DFT results

formula; symmetry; case; experiment; functional; remark; result
ordered MgSiP₀.₅Sb₀.₅As; C2; (001) biaxial strain, ε = +3%; -; DFT (r2SCAN); -; calculated minimum direct band gap 1.252 eV
Zr₄GaGeC₂; P6̄m2; -; -; PET-OMAD-S (machine-learned potential); -; average volume per atom 16 Å^3/atom
Al₂BAs₃; I4̄m2; at a pressure of 8 GPa; -; DFT (r2SCAN); -; "unit-cell parameter a 3.670 Å; lattice constant c 16.26 Å; density 4.391 g/cm3; average nearest-neighbor distance ⟨d_NN⟩ 2.246 Å; minimum first-shell distance around As 2.144 Å; longest As bond length in the first coordination shell 2.365 Å"
ZrWIr₆; P4/mmm; -; -; hybrid DFT (HSE06); -; near-Fermi-level density of states (DOS, window half-width ≈ 0.2 eV) 0.230 states/eV per atom
Sr₃Ca₃Pt₃Ag₂Au; C2; +2.4% equibiaxial strain in (100), other strain components zero; -; DFT (r2SCAN); -; "average nearest-neighbor distance ⟨d_NN⟩ 2.984 Å; minimum first-shell distance around Ag 2.811 Å; longest Ag bond length in the first coordination shell 3.461 Å"
YScTa; I4mm; -; -; DFT (PBEsol); without LO-TO splitting; maximum zone-center phonon frequency (no LO-TO splitting) 206 cm^-1
ordered NbS₀.₇₅Se₀.₅Te₀.₇₅; P3m1; -; -; rVV10; -; average volume per atom 24 Å^3/atom
α-ZrSi; Pnma; -; formation enthalpy = -37 kcal/mol, or -0.802 eV/atom (FeB type, 298 K); r2SCAN+rVV10; -; E_f -1.0 eV per atom
CdZn3Se2Te2; R3m; +2.25% uniaxial strain along [11-20]; -; N12; without LO-TO splitting; maximum zone-center phonon frequency (no LO-TO splitting) 222 cm^-1
Mg5SSe4; I4/mmm; -; -; DFT (PBEsol); -; lowest zone-center optical phonon frequency (negative if imaginary) 63.95 cm^-1
Sc₂IrAg; P4/mmm; -; -; DFT (r2SCAN); -; "unit-cell parameter a 4.717 Å; lattice constant c 3.224 Å; density 9.025 g/cm3; average nearest-neighbor distance ⟨d_NN⟩ 2.857 Å"
Li₃InAl₂S₆; I4̄; -; -; hybrid DFT (HSE06); -; calculated electronic band gap 4.3 eV
Sr₂AlBiO₆; I4/m; -; -; AM05; -; calculated electronic band gap 1.0 eV
2H-NbS₂; -; (0001) biaxial strain, ε = +1.2%; "unstrained NbS2 (P63/mmc): a = 3.32, c = 11.97 Å (powder X-ray diffraction); unstrained NbS2 (hexagonal, P63/mmc): density = 4.41 g/cm³"; r2SCAN+D3(BJ); -; "unit-cell parameter a 3.373 Å; lattice constant c 11.88 Å; density 4.455 g/cm3; average nearest-neighbor distance ⟨d_NN⟩ 2.482 Å; minimum first-shell distance around Nb 2.482 Å; longest Nb bond length in the first coordination shell 2.482 Å"
MoCu₂; I4/mmm; -; -; DFT (PBEsol); without LO-TO splitting; maximum zone-center phonon frequency (no LO-TO splitting) 236 cm^-1
ordered AlP₀.₅As₀.₂₅Sb₀.₂₅; P4̄m2; -; -; DFT (PBEsol); doubtful; "mean clamped-ion dielectric constant 9.631; orientation-averaged phonon thermal conductivity at 300 K 28.88 W/m-K; κ_lat ⊥ c at 300 K 33.38 W/m-K; c-axis κ_lat at 300 K 19.88 W/m-K; κ_l,avg (300 K, no isotope scattering) 29.23 W/m-K; directionally averaged long-wavelength refractive index 3.103"
Ba₂AlAu; P3m1; cell parameters taken from Ba₂MgAu; -; hybrid DFT (HSE06); -; calculated electronic band gap 0.0 eV
Ba2HfZrO6; Fm-3m; -3% biaxial strain in the (001) plane, other dimensions held; -; MACE-MPA-0+D3(BJ) (machine-learned potential); -; lowest zone-center optical phonon frequency (negative if imaginary) -108.9 cm^-1
BaAuSn; P6₃/mmc; (112̄0) biaxial strain, ε = -0.75%; -; PET-MAD-S 1.6 (machine-learned potential); -; "strain-induced change in total energy 0.706 meV per atom; average of the two in-plane principal stresses (tension taken as positive) -0.513 GPa"
HfNbSi; Ima2; -; -; DFT (PBEsol); -; Debye characteristic temperature from elastic data 445.9 K
ordered ZrNb₀.₅Ta₀.₅N₂; Pmm2; -; -; hybrid DFT (HSE06); -; E_f -1.5 eV per atom
Ag₅In; P6̄2m; -; -; PET-OMAD-S (machine-learned potential); -; bulk modulus B_0 106 GPa
Ca₃Cd₂Sb₄; C2/m; -; -; DFT (r2SCAN); without LO-TO splitting; maximum zone-center phonon frequency (no LO-TO splitting) 182 cm^-1
ordered PbSe₀.₅Te₀.₅; R3̄m; (0001) biaxial strain, ε = -1.5%; -; HISS+SOC; -; "strain-induced change in total energy 2.961 meV per atom; average of the two in-plane principal stresses (tension taken as positive) -0.947 GPa"
Hg3Zn2Te5; R3m; -; -; Stillinger-Weber (force field); -; "elastic modulus C44 13.73 GPa; ν (Hill average) 0.341; longitudinal sound speed in the polycrystalline material 3.098 km s⁻¹; polycrystalline transverse sound velocity 1.521 km s⁻¹; Debye characteristic temperature from elastic data 161.1 K"
Cu2Sb-type MnAlGe; -; under uniaxial strain of -2% in the [001] direction; -; DFT (r2SCAN); -; lowest zone-center optical phonon frequency (negative if imaginary) 124.5 cm^-1
In2BiSbSe4; P2/m; -; -; DFT (r2SCAN); -; E_f -0.4 eV per atom
C49 TiSi₂; Cmcm; ε = +4.5% along [001], all other strain components zero; -; DFT (r2SCAN); -; "near-Fermi-level density of states (DOS, window half-width ≈ 0.2 eV) 0.268 states/eV per atom; strain-induced change in total energy 27.17 meV per atom; uniaxial stress (tension positive) 12.98 GPa"
In2Ga2AsSb3; P-4m2; on the lattice of In2Al2AsSb3; -; hybrid DFT (HSE06); -; lowest zone-center optical phonon frequency (negative if imaginary) 46.03 cm^-1
CaRh₃InGe; P6̄m2; -; -; DFT (PBEsol); without LO-TO splitting; maximum zone-center phonon frequency (no LO-TO splitting) 276 cm^-1
FeRhCu4; Amm2; -; -; DFT (r2SCAN); without LO-TO splitting; maximum zone-center phonon frequency (no LO-TO splitting) 258 cm^-1
RbLiZrF6; P312; -; -; evGW@r2SCAN; -; calculated electronic band gap 12.6 eV